First-principles data

Calculations on a neutral Te-on-S antisite defect (site 1 of 3) in Zn6S3Se2Te (Cm, monoclinic) (36-atom simulation cell) with HSE06 yield a theoretical widest DOS gap near the Fermi level EF of 2.023 eV and a theoretical highest occupied to lowest unoccupied eigenvalue gap of 2.023 eV.

In experiments on Bi1.5In0.5Se3 (alloy, R-3m), the band gap is 0.6 eV (film, optical). With HSE06+D3(BJ), we obtain for Hf substituting for Bi (site 1 of 3) in Bi3InSe6 (Cm) (1 in 9) a theoretical widest DOS gap near the Fermi level EF of 0.974 eV and a theoretical highest occupied to lowest unoccupied eigenvalue gap of 0.000 eV.